DFT results

Formula & Space group & Case & Method & Remark & Result & experiment \\
\hline
Ga$_2$AlPAs$_2$(100) surface & Imm2 & 8.0 Å thin film & DFT-r2SCAN & - & ionization energy 5.51 eV & - \\
CuPt-ordered InGaP2 & R3m & neutral Li interstitial, 28-atom cell, from the pure elements & DFT (LDA) & doubtful: it includes the strain energy of another functional's geometry & formation energy -0.25 eV & - \\
ordered ZrS$_{1.5}$Se$_{0.5}$ & P3m1 & chlorine replacing sulfur (Cl$_\text{S}$) (site 1 of 3), 1-in-12 replacement & DFT-PBE & doubtful: it includes the strain energy of another functional's geometry & substitution energy -0.27 eV & - \\
VRu$_3$Zr$_3$Si$_2$ & P$\bar{6}$2m & - & DFT-r2SCAN & doubtful: the cell and its end members may not have kept one structure & energy of mixing from ZrRuSi and ZrRuV in the P-62m structure -42.18 meV/atom & - \\
antimony & - & (0001) thin film, around 7 Å in thickness & DFT (LDA) & doubtful & density of states within about 0.2 eV of the Fermi level 0.090 states/eV per atom & - \\
cadmium tin arsenide & R$\bar{3}$m & - & DFT-PBEsol & - & density of states within about 0.4 eV of the Fermi level 0.502 states/eV per atom & - \\
α-cristobalite SiO2 & P41212 & - & DFT (LDA) & - & volume 13.8 Å³ per atom & volume = 14.35 Å³/atom (diffraction) \\
ordered Cd$_{0.5}$Zn$_{0.5}$S$_{0.5}$Se$_{0.5}$ & Pmm2 & - & DFT-PBE & - & lattice constant a 4.069 Å; lattice constant b 4.116 Å; lattice constant c 5.872 Å & - \\
Sn$_2$MgO$_3$ & P2$_1$/m & - & DFT-PBE & - & lattice constant a 6.449 Å; lattice constant b 3.985 Å; lattice constant c 8.885 Å; density 4.516 g/cm³; mean distance to the nearest neighbour 2.103 Å; β of the conventional cell 94.01 ° & - \\
SnSi4C5 & Cm & - & PET-MAD-S 1.6 (machine-learned potential) & - & volume 11.4 Å³ per atom & - \\
Zr3S2Se4 & P-3m1 & P substituting for S, 1 in 8 & r²SCAN+D3(BJ) & - & lattice constant a 3.751 Å; lattice constant c 18.02 Å; mean distance from the doped site to its 3 nearest neighbours 2.559 Å; change in volume per atom -0.909 % & - \\
trigonal tellurium & - & neutral oxygen in an interstitial position (O$_\text{i}$), 27 atoms per supercell, pure elements as reference & LAK & doubtful: it includes the strain energy of another functional's geometry & formation energy -0.48 eV & - \\
chromium disilicide & P6$_4$22 & phosphorus replacing silicon (P$_\text{Si}$), 1-in-18 replacement & DFT-r2SCAN & - & lattice constant a 4.366 Å; lattice constant c 6.324 Å; mean distance from the doped site to its 10 nearest neighbours 2.482 Å; change in volume per atom 0.133 % & - \\
ordered In$_{0.2}$Al$_{0.8}$P$_{0.5}$Sb$_{0.2}$As$_{0.3}$ & Cm & - & DFT-PBE & - & electron effective mass 0.36 electron masses & - \\
Zn2Sn2Sb3P & P1 & - & DFT-PBEsol & - & energy of mixing from ZnSnSb2 and ZnSnP2 in the I-42d structure 18.43 meV/atom & - \\
ordered GeS$_{0.5}$Se$_{0.5}$ & Pmc2$_1$ & - & HSE06@PBE & - & computed smallest direct gap 1.682 eV & GeS0.5Se0.5 (alloy, Pnma): smallest direct gap = 1.38 eV (polarised absorption and photoreflectance) \\
Ca$_2$BaS$_3$(11$\bar{2}$0) surface & P$\bar{3}$m1 & 8.3 Å thin film & PBE+D3(BJ) & - & computed band gap 2.21 eV & - \\
zinc-blende cadmium sulfide(110) surface & - & 16.7 Å thin film & DFT-PBE & - & mean distance to the nearest neighbour 2.526 Å; distance between the film's outermost nuclei 14.95 Å; shortest distance between two atoms 2.478 Å & - \\
Fe$_5$MnSe$_6$ & P$\bar{3}$m1 & indium replacing iron (In$_\text{Fe}$) (site 2 of 3), 20% In doping & DFT (LDA) & doubtful & net spin moment of the cell 4.534 μB & - \\
ordered Hf$_{0.5}$Zr$_{0.5}$N(100) surface & Pmmn & 7.9 Å thin film & DFT-PBE & doubtful: it includes the strain energy of another functional's geometry & surface energy 2.56 J/m² & - \\
ordered W$_{0.25}$Mo$_{0.75}$S$_2$ & P$\bar{6}$m2 & bismuth replacing sulfur (Bi$_\text{S}$) (site 1 of 4), 1-in-24 replacement & rVV10 & - & lattice constant a 3.220 Å; lattice constant c 25.35 Å; mean distance from the doped site to its 3 nearest neighbours 2.948 Å; change in volume per atom 2.292 % & - \\
Nb2Cr2CN & P21/m & (010) surface, 9.1 Å film & DFT-PBEsol & doubtful: a missing or small moment may come from starting with too little spin, or none & density of states within about 0.2 eV of the Fermi level 0.689 states/eV per atom & - \\
chalcopyrite copper indium diselenide & - & - & HSEsol & - & computed smallest direct gap 0.667 eV & band gap = 1.04 eV (chalcopyrite, 300 K) \\
NiPS3 & - & sheet & optB86b-vdW & not the ground state & magnetic moment 0.39 μB per atom & - \\